Simulation summary

crystal; symmetry; system; functional; remark; result; expt.
BeAg2SnTeS3; P1; -; DFT-PBEsol; -; me* 0.12 mₑ; -
(110)-oriented TaMn surface; Pm-3m; thickness t = 12.8 Å; DFT (LDA); -; density of states within about 0.2 eV of the Fermi energy 0.879 states/eV per atom; -
Zr5P2Se4; C2/m; -; rVV10; -; "unit cell dimension a 6.462 Å; lattice parameter b 3.731 Å; cell length c 19.69 Å"; -
BaTa6O16; Amm2; P substitutional on O (PO) (site 10 of 10), doped with 3.12% phosphorus; DFT (LDA); doubtful; calculated largest gap near EF 0.441 eV; -
TiPd2; I4/mmm; -; optB88-vdW; -; "density of states within about 0.2 eV of the Fermi energy 0.674 states/eV per atom; average vF 3.265 10⁵ m/s"; -
Na3AuO2; P42/mnm; Mg substitutional on Au (MgAu), 1 out of 8; r²SCAN+rVV10; doubtful: it includes the strain energy of another functional's geometry; substitutional energy -0.98 eV; -
CaAuP; P63/mmc; Sb substitutional on P (SbP), 1 out of 8; DFT-PBEsol; -; substitutional energy 0.63 eV; -
SrZnO2; Pna21; N substituting for O (site 1 of 2), 1 in 16; SevenNet-0 (machine-learned potential); doubtful: it relaxed to a cell whose proportions differ from the given one's by over 8%; substitutional energy 4.72 eV; -
LaZrGe; I4/mmm; -; DFT-r2SCAN; -; density of states within about 0.4 eV of the Fermi energy 1.186 states/eV per atom; -
PtPd2Te6; R-3; (10-11) surface, 11.3 Å film; optPBE-vdW; -; density of states within about 0.2 eV of the Fermi energy 0.439 states/eV per atom; -
perovskite YVO3; Pnma; -; DFT-PBEsol; -; average volume per atom 10.9 A^3/atom; volume = 11.14 Å³/atom (diffraction)
(001)-oriented Sc2GaSn3 surface; I41/amd; thickness t = 7.5 Å; TM; -; density of states within about 0.2 eV of the Fermi energy 0.734 states/eV per atom; -